Calculated properties

With r2SCAN+rVV10, we obtain for MgPuBr$_6$ (space group P-31m) an energy of formation of -1.58 eV per atom.
With r²SCAN, we obtain for ScCo12B6 (space group R-3m) an energy of formation of -0.20 eV per atom.
With r²SCAN, we obtain for Hf$_2$ZrPt (space group P4/mmm) an energy of formation of -0.57 eV per atom.
Calculations on TaAl4 (space group I4/m) with r²SCAN yield an energy of formation of -0.19 eV per atom.
With r²SCAN, we obtain for FeCu (space group Cmme) an energy of formation of 0.07 eV per atom. Experiment gives FeCu (alloy, Fm-3m) a formation enthalpy of 25.99 kJ/mol (DSC heat of decomposition into Fe and Cu).
With r2SCAN+U+rVV10, we obtain for Cr(NH$_3$)$_4$(OH)Cl$_2$·2H$_2$O (space group P-1) an energy of formation of -0.82 eV per atom.
Calculations on Ag$_3$Ge$_4$Te$_8$ (space group C2/m) with r2SCAN+rVV10 yield an energy of formation of -0.01 eV per atom.
With r2SCAN+rVV10, we obtain for KInSnCl$_6$ (space group P312) an energy of formation of -1.55 eV per atom.
Calculations on GdPaTe$_4$ (space group Imm2) with r2SCAN+rVV10 yield an energy of formation of -1.26 eV per atom.
Calculations on CaY$_2$Te$_4$ (space group Cmcm) with r2SCAN+rVV10 yield an energy of formation of -1.72 eV per atom.
Calculations on MgPtZn3 (space group Cmcm) with r²SCAN yield an energy of formation of -0.36 eV per atom.
With r²SCAN, we obtain for Y2IrGa (space group P21/m) an energy of formation of -0.82 eV per atom.
Calculations on Sr$_2$NiPaO$_6$ (space group C2/m) with r2SCAN+U yield an energy of formation of -2.95 eV per atom.
Calculations on TiTaAuC (space group R3m) with r²SCAN yield an energy of formation of -0.62 eV per atom.
With r2SCAN+rVV10, we obtain for Hg$_5$Se$_4$S (space group R3m) an energy of formation of -0.22 eV per atom.
Calculations on Tl5PaS4 (space group C2/m) with r2SCAN+rVV10 yield an energy of formation of -0.80 eV per atom.
Calculations on Bi$_2$CuScSe$_5$ (space group Cmc2$_1$) with r2SCAN+rVV10 yield an energy of formation of -0.79 eV per atom.
Calculations on ZrMn6Ga2Sn4 (space group P6/mmm) with r²SCAN yield an energy of formation of -0.16 eV per atom.
Calculations on CrUS$_4$ (space group P2/m) with r2SCAN+rVV10 yield an energy of formation of -1.29 eV per atom.
With r2SCAN+rVV10, we obtain for AcMg$_3$Bi$_3$ (space group R-3) an energy of formation of -0.60 eV per atom.
With r²SCAN, we obtain for Co3CuSb12 (space group R-3) an energy of formation of -0.06 eV per atom.
With r2SCAN+rVV10, we obtain for Cu$_2$TeBr$_6$ (space group R-3) an energy of formation of -0.36 eV per atom.
Calculations on Ti$_2$PdCu$_3$Al$_2$ (space group P-4m2) with r²SCAN yield an energy of formation of -0.46 eV per atom.
Calculations on La$_2$PdSi (space group Amm2) with r²SCAN yield an energy of formation of -0.81 eV per atom.